First-principles data

Calculations on SbAsP2 [Cm, monoclinic] with r2SCAN + spin-orbit coupling yield an electronic band gap at the r2SCAN+SOC level of 0.17 eV.
With r2SCAN + spin-orbit coupling, we obtain for C5H5ClN2 [P21/c, monoclinic] an electronic band gap at the r2SCAN+SOC level of 3.03 eV.
With r2SCAN + spin-orbit coupling, we obtain for yttrium vanadium cobalt antimonide (YVCo2Sb2) [Pmn21, orthorhombic] an electronic band gap at the r2SCAN+SOC level of 0.77 eV.
With r2SCAN + spin-orbit coupling, we obtain for C16H14N4 [P-1, triclinic] an electronic band gap at the r2SCAN+SOC level of 2.63 eV.
With r2SCAN + spin-orbit coupling, we obtain for radium magnesium sulfide (RaMgS2) [Pmmn, orthorhombic] an electronic band gap at the r2SCAN+SOC level of 2.89 eV.
With r2SCAN + spin-orbit coupling, we obtain for gallium hafnium chloride (GaHfCl5) [C2/c, monoclinic] an electronic band gap at the r2SCAN+SOC level of 2.82 eV.
With r2SCAN + spin-orbit coupling, we obtain for barium actinium protactinium arsenide (Ba2AcPaAs4) [P2/m, monoclinic] an electronic band gap at the r2SCAN+SOC level of 0.33 eV.
With r2SCAN + spin-orbit coupling, we obtain for KBaSeBr [P4/mmm, tetragonal] an electronic band gap at the r2SCAN+SOC level of 2.56 eV.
Calculations on K2ZrBr4Cl2 [C2/m, monoclinic] with r2SCAN + spin-orbit coupling yield an electronic band gap at the r2SCAN+SOC level of 3.09 eV.
With r2SCAN + spin-orbit coupling, we obtain for C19H14Cl2O3 [P21, monoclinic] an electronic band gap at the r2SCAN+SOC level of 3.46 eV.
With r2SCAN + spin-orbit coupling, we obtain for SrGa2Ge2O8 [P21/c, monoclinic] an electronic band gap at the r2SCAN+SOC level of 3.94 eV.
Calculations on C16H14N2O3 [P-1, triclinic] with r2SCAN + spin-orbit coupling yield an electronic band gap at the r2SCAN+SOC level of 2.83 eV.
Calculations on Sr2ZnO2Cl2 [I4/mmm, tetragonal] with r2SCAN + spin-orbit coupling yield an electronic band gap at the r2SCAN+SOC level of 2.35 eV. Experimentally, it has a band gap of 3.66 eV (powder, 295 K, diffuse reflectance).
With r2SCAN + spin-orbit coupling, we obtain for C4H8GeO8 [P21/c, monoclinic] an electronic band gap at the r2SCAN+SOC level of 5.56 eV.
With r2SCAN + spin-orbit coupling, we obtain for sodium beryllium scandium telluride (NaBeScTe3) [Cmcm, orthorhombic] an electronic band gap at the r2SCAN+SOC level of 0.85 eV.
Calculations on C20H15NS [P21, monoclinic] with r2SCAN + spin-orbit coupling yield an electronic band gap at the r2SCAN+SOC level of 2.72 eV.